First-principles data

Formula	Space group	System	measured	Method	Remark	Result
Bi2TaSbO8	Cm	-0.75% biaxial strain in the (010) plane	-	PBEsol	-	mean electron effective mass 1.00 m_e
Mo3WSe8	Imm2, No. 44	+1.6% biaxial strain in the (010) plane, other dimensions held	-	PBE+D3(BJ)	doubtful	mean electron effective mass 0.58 m_e
SnGa	P63/mmc, No. 194	-	-	PBE	-	density 6.254 g/cm³; mean distance to the nearest neighbour 2.948 Å; lattice constant a 4.411 Å; lattice constant c 5.938 Å; mean distance from the Ga site to its 8 nearest neighbours 2.953 Å
VInP2Cl2	Pm, No. 6	-	-	rev-vdW-DF2	-	volume 21.0 Å³/atom
GeZr2SiO8	Cmm2	-	-	TASK	doubtful	mean electron effective mass 2.07 m_e
zinc phosphide	Pn-3m, No. 224	-	-	optB88-vdW	-	density of states within about 0.2 eV of the Fermi level 0.131 states/eV per atom
NbTiO4	Cmmm, No. 65	-	-	PBE	-	formation energy -2.77 eV/atom
HfMoN2	P-6	+1% uniaxial strain along [0001]	-	r2SCAN	-	density of states within about 0.4 eV of the Fermi level 0.170 states/eV per atom
LaYSb2Te2	P4mm, No. 99	-	-	r2SCAN	doubtful	density of states within about 0.2 eV of the Fermi level 0.121 states/eV per atom
titanium ditelluride	-	2D slab	-	PBE	-	density of states within about 0.2 eV of the Fermi level 0.447 states/eV per atom
lutetium fluoride	Pm-3m, No. 221	on the lattice of ScF3	unstrained LuF3 (Pnma): highest zone-centre phonon = 528 cm⁻¹ (295 K, polarized Raman)	PBE	without LO-TO splitting	highest zone-center phonon frequency 588 cm-1
GaAl3Te4	I422, No. 97	at 3 GPa	-	PBEsol	-	change in volume -7.584 %
Al4PAs3	Pmm2, No. 25	+3% biaxial strain in the (001) plane	-	HSE06@PBE	-	calculated smallest direct gap 1.777 eV
lanthanum yttrium oxide	P3m1, No. 156	-3.6% biaxial strain in the (0001) plane, other dimensions held	-	r2SCAN	-	calculated band gap 4.70 eV
BiCuSeO	P4/nmm	at 7.5 GPa	-	PBEsol	-	lowest optical phonon at the zone centre (negative if imaginary) 69.06 cm⁻¹
B1 zinc sulfide	-	-	-	PBE	doubtful	density of states within about 0.2 eV of the Fermi level 0.116 states/eV per atom